BaTe2 in I4/mcm, +1% biaxial strain in the (001) plane by PBE0 => theoretical E_g (direct) 2.674 eV
B6N5Sb in P-62m by GFN1-xTB (tight binding) => cell volume per atom 10.2 Å^3/atom
CoFe3 in P4/mmm by GGA-PBEsol => net magnetization 2.27 μB/atom [observed: Fe0.75Co0.25 (alloy, Im-3m): saturation moment per atom = 2.45 μB (magnetization)]
alpha-PbO2-type SnO2 in Pbcn by GW (G0W0 from PBE) => theoretical E_g (direct) 2.520 eV [observed: SnO2 (Pbcn): band gap = 3.74 eV (film, optical transmission)]